- Bi3S3O2 (I4/mmm), +3% uniaxial strain along [100], other dimensions held: HSE06+D3(BJ) computed minimum direct energy gap 0.661 eV, elastic strain energy 8.656 meV atom⁻¹, axial stress under uniaxial loading (tensile positive) 4.534 GPa
- Rb3RhH6 (Fm-3m, cubic), [110] axis strained uniaxially by -0.8%: GGA-PBEsol (remark: without LO-TO splitting) top zone-centre optical mode 1940 cm^-1
- V6TaMo (P4/mmm, tetragonal): r²SCAN volume 14.2 Å^3/atom
- TaTi2N3 (P31m): r²SCAN heat of formation -1.27 eV atom⁻¹
- Al2NP (Pmn21, orthorhombic), -1.5% isotropic strain within the (001) plane: GGA-PBEsol volume 14.3 Å^3/atom
- ZrPtZn2 (Cmcm): rSCAN (remark: doubtful: it includes the strain energy of another functional's geometry) heat of formation -0.70 eV atom⁻¹
- Y2Sc2InN5 (Immm): GGA-PBEsol (remark: doubtful) mean clamped-ion dielectric constant 10.60, long-wavelength index of refraction (isotropic average) 3.255
- Sn2TiS5Se (Cm, monoclinic): HLE16 (remark: doubtful) electron effective mass m* 1.62 m0
- ordered In0.8Al0.2N (Imm2, orthorhombic): r²SCAN volume 14.4 Å^3/atom
- TiNbAu (P4/nmm, tetragonal): r²SCAN phonon-limited basal-plane resistivity at 300 K 23.31 μΩ-cm, ρc (phonon-limited, 300 K) 45.49 μΩ-cm, EPC constant λ 0.605, electron mean free path (EMFP) at 300 K 3.824 nm
- BaPdZn2Si (I4mm, tetragonal): LDA electronic density of states near the Fermi level (within about 0.2 eV) 0.465 states/eV per atom
- VPtGe (P21/m), +4.5% biaxial strain in the (100) plane, other dimensions held: r2SCAN+SOC electronic density of states near the Fermi level (within about 0.2 eV) 0.595 states/eV per atom
- ordered Mo0.5W0.5Pt4 (P4/m, tetragonal): MACE-MPA-0 (machine-learned potential) Hill-averaged shear modulus GH 106.5 GPa, VRH Young's modulus 284.5 GPa, largest normal-mode wavenumber at the simulation cell's Brillouin-zone center 166.1 cm^-1, mixing enthalpy with respect to I4/m MoPt4 and I4/m WPt4 -1.245 meV atom⁻¹, Voigt-Reuss-Hill Poisson ratio ν_VRH 0.335, polycrystalline P-wave velocity 4.669 km/s
- TaCo2As2 (P-3m1): LDA electronic density of states near the Fermi level (within about 0.2 eV) 0.652 states/eV per atom
- ordered Sc0.5Ga0.5N (P2/m, monoclinic): GGA-PBEsol (remark: doubtful) mean clamped-ion dielectric constant 9.379, long-wavelength index of refraction (isotropic average) 3.062
- Sr2TlInCl2Br4 (Pm): HSE (remark: doubtful: it includes the strain energy of another functional's geometry) mixing enthalpy with respect to P21/m SrInClBr2 and P21/m SrTlClBr2 0.526 meV atom⁻¹
- Sb4O2S2TeSe (Cm): rVV10 lowest q = 0 optical phonon frequency ν_opt (minus sign if imaginary) 27.56 cm^-1
- Ba2TiSnO6 (C2/m, monoclinic), using the Ba2PbSnO6 cell parameters: DD-PBE0 computed band-gap energy 3.71 eV
- BaPtZnIn (R3m, rhombohedral), [0001] axis strained uniaxially by +0.75%: GGA-PBEsol lowest q = 0 optical phonon frequency ν_opt (minus sign if imaginary) 61.06 cm^-1
- Ag3WO3F3 (R3, rhombohedral): HSE Debye temperature (elastic) 149.6 K
- rocksalt strontium oxide (Fm-3m, cubic): SG4 volume 17.0 Å^3/atom; vs experiment: volume = 14.99 Å³/atom (diffraction)
- PdPbF6 (R-3m, rhombohedral): r²SCAN electron effective mass m* 0.70 m0
- GdLaO2 (C2/m, monoclinic): WC magnetic moment 1.70 μB/atom
- Li2ZrGeN2O2 (Pmm2): GGA-PBEsol largest normal-mode wavenumber at the simulation cell's Brillouin-zone center 684.2 cm^-1
- K2NaI2Br (Immm, orthorhombic): HSE06+BSE EB of the lowest-lying direct exciton 0.811 eV, energy of the first bright exciton 4.171 eV, refractive index n at 589 nm with electron-hole interaction 1.918
- WRh4Al3 (P4/mmm, tetragonal): GGA-PBEsol room-temperature resistivity 11.4 μΩ-cm
- ordered Cd0.25Zn0.75Se0.25Te0.75 (Pmm2, orthorhombic): HSE computed band-gap energy 1.89 eV
- TiW3 (Fm-3m, cubic): r2SCAN-L computed band-gap energy 0.00 eV
- BaZnSi3 (I4mm, tetragonal), using the BaZnAl3 cell parameters: MS-PBEl electronic density of states near the Fermi level (within about 0.2 eV) 0.418 states/eV per atom
- stannite Ag2CdGeSe4: PET-MAD-S 1.6 (machine-learned potential) lowest q = 0 optical phonon frequency ν_opt (minus sign if imaginary) 28.04 cm^-1
- Sr2GeO4 (P21/m), at 6 GPa: AM05 computed band-gap energy 4.09 eV
- Y2SH4 (R-3m, rhombohedral): LDA heat of formation -1.24 eV atom⁻¹